Calculated properties

| Compound | Space group | System | Method | Remark | Result | experiment |
|---|---|---|---|---|---|---|
| Ag2AuGaF6 | C2/m | - | GW (G0W0 from HSE06) | - | calculated widest DOS gap near the Fermi level E_F 3.994 eV; calculated occupied-unoccupied gap 3.994 eV | - |
| Sn2Ge2AsO7 | Cm | far pair | MS1 | - | calculated widest DOS gap near the Fermi level E_F 0.244 eV; calculated occupied-unoccupied gap 0.244 eV | - |
| Sb4S3Se3 | P21/m | neutral Sb vacancy (next to 3 S and 3 Se), 40-atom cell | rev-vdW-DF2 | - | calculated widest DOS gap near the Fermi level E_F 0.903 eV; calculated occupied-unoccupied gap 0.000 eV | Sb4S3Se3 (alloy, Pnma): band gap = 1.33 eV (nanostructure, optical absorption) |
| Zn4P6N12Se | I-43m | neutral Se-on-P antisite, 46-atom cell | B3PW91 | - | calculated widest DOS gap near the Fermi level E_F 2.886 eV; calculated occupied-unoccupied gap 1.856 eV; net μ_spin per cell 1 μ_B; largest on-site spin moment 0.143 μ_B | - |
| In3GaP4 | I-42m, no. 121 | neutral gallium-on-indium antisite (Ga_In) (site 1 of 2), simulation box of 32 atoms | DFT-HSE06 | - | calculated widest DOS gap near the Fermi level E_F 1.573 eV; calculated occupied-unoccupied gap 1.573 eV | In0.75Ga0.25P (P63mc): band gap = 1.6 eV (nanostructure, 10 K, photoluminescence assigned to band-to-band emission) |
| wolframite-type magnesium molybdate | - | indium incorporated on the molybdenum sublattice (In_Mo), sublattice concentration 1/4 | DFT (LDA) | doubtful | calculated widest DOS gap near the Fermi level E_F 2.298 eV | MgMoO4 (C2/m): optical gap = 4.97 eV (the energy at which the edge's Urbach tails converge, from 100 to 500 K, by optical absorption, on a single crystal) |
| Cd3HgS4 | Pm, no. 6 | magnesium incorporated on the mercury sublattice (Mg_Hg), sublattice concentration 1/4 | r2SCAN+D4 | - | calculated widest DOS gap near the Fermi level E_F 1.383 eV; calculated occupied-unoccupied gap 1.383 eV | - |
| FrAu2As | P21/m, no. 11 | tin incorporated on the arsenic sublattice (Sn_As), sublattice concentration 1/8 | DFT-r2SCAN | doubtful: this method may have relaxed the cell to another structure than the given one | calculated widest DOS gap near the Fermi level E_F 0.739 eV | - |
| alpha-PbO2-type titanium dioxide | - | - | DD-RSH-CAM | - | calculated widest DOS gap near the Fermi level E_F 5.083 eV; calculated occupied-unoccupied gap 5.083 eV | TiO2 (Pbcn): optical gap = 3.18 eV (nanostructure, roughly, taken as an indirect gap, at an unstated temperature, by EELS and diffuse reflectance, on a nanocrystalline powder) |
| PbFe2HfO6 | Amm2, no. 38 | - | DFT-HSE06 | not the ground state | calculated widest DOS gap near the Fermi level E_F 2.246 eV; calculated occupied-unoccupied gap 2.246 eV; largest on-site spin moment 3.953 μ_B | - |
| CsAuC2 | P4/mmm, no. 123 | nitrogen incorporated on the carbon sublattice (N_C), sublattice concentration 1/32 | vdW-DF3-opt1 | - | calculated widest DOS gap near the Fermi level E_F 1.636 eV; calculated occupied-unoccupied gap 0.000 eV | - |
| Cu2CdSiSe4 | Pmn21 | Bi substituting for Cd, 1 in 4 | HSEsol | - | calculated widest DOS gap near the Fermi level E_F 0.825 eV; calculated occupied-unoccupied gap 0.825 eV; net μ_spin per cell 1 μ_B; largest on-site spin moment 0.329 μ_B | - |